First-principles data

bismuth(III) telluride (Bi₂Te₃) [#8] by GFN1-xTB (tight binding) → V/N 30.1 Å³ per atom [expt.: Bi2Te3 (R-3m): volume = 33.87 Å³/atom (diffraction)]